1. GaCoRhTi [F-43m, no. 216]: SevenNet-0 (machine-learned potential) (remark: not the ground state) VRH shear modulus G 17.96 GPa, Hill-averaged Young's modulus 52.09 GPa, elastic constant C11 175.7 GPa, elastic constant C12 174.1 GPa, elastic constant C44 56.11 GPa, VRH Poisson's ratio 0.450
2. Ca3PbSn2O9 [P-3m1]: MACE-MPA-0 (machine-learned potential) frequency of the lowest Γ-point optical mode (negative values denote imaginary frequencies) -221.7 1/cm
3. HfBaP2 [P4/nmm, no. 129]: DFT (PBEsol) ρ 5.746 g/cm^3, mean NN distance 2.615 angstrom, unit-cell parameter a 4.844 angstrom, unit-cell parameter c 9.307 angstrom, mean distance between the hafnium site and the 5 closest atoms 2.512 angstrom
4. C8H10 [Pbca, no. 61], -4.5% biaxial strain in the (100) plane: rVV10 frequency of the lowest Γ-point optical mode (negative values denote imaginary frequencies) 21.48 1/cm
5. KScSSe [R3m]: DFT (PBEsol) frequency of the lowest Γ-point optical mode (negative values denote imaginary frequencies) 110.7 1/cm, average high-frequency dielectric constant 6.376, mean long-wavelength refractive index 2.525, extraordinary minus ordinary refractive index -0.512
6. ZnMgPb2Te4 [Pm, no. 6]: hybrid DFT (HSE06) volume 38.2 Å^3/atom
7. Cd2Fe3Ti [P4/mmm, no. 123]: DFT (PBEsol) volume 14.4 Å^3/atom
8. 2H-MoTe2, +2.25% shear strain between [1-100] and [0001]: rVV10 theoretical lowest direct bandgap 0.935 eV; vs experiment: unstrained MoTe2 (P63/mmc): smallest direct gap 1.06 eV (spectroscopic ellipsometry)
9. Zr4TiO5 [C2/m]: LAK DOS near EF (about ±0.2 eV) 0.222 states/eV per atom
10. A15 Nb3Si [Pm-3n, no. 223], +2.4% uniaxial strain along [001]: PET-OMat-S (machine-learned potential) volume 17.0 Å^3/atom; vs experiment: unstrained Nb3Si (Pm-3m): volume 18.79 Å³/atom (diffraction)
11. Nb2Cu3S8 [P-3m1, no. 164], on the lattice of Pd3Nb2S8: rVV10 magnetic moment 0.15 μB/atom
12. NiPd3Co4 [Immm, no. 71]: DFT (PBEsol) magnetic moment 1.11 μB/atom
13. hexagonal close-packed Al: DFT (LDA) DOS near EF (about ±0.2 eV) 0.419 states/eV per atom, average vF 14.67 10⁵ m/s
14. AgLaO3 [Ama2, no. 40]: SevenNet-l3i5 (machine-learned potential) formation enthalpy -1.79 eV/atom
15. Ru4OsCrTi6 [Immm, no. 71]: hybrid DFT (HSE06) (remark: doubtful) formation enthalpy -0.80 eV/atom
16. Al5In2Sb6As [R3m, no. 160], -4.5% biaxial strain in the (0001) plane: DFT (r2SCAN) volume 28.2 Å^3/atom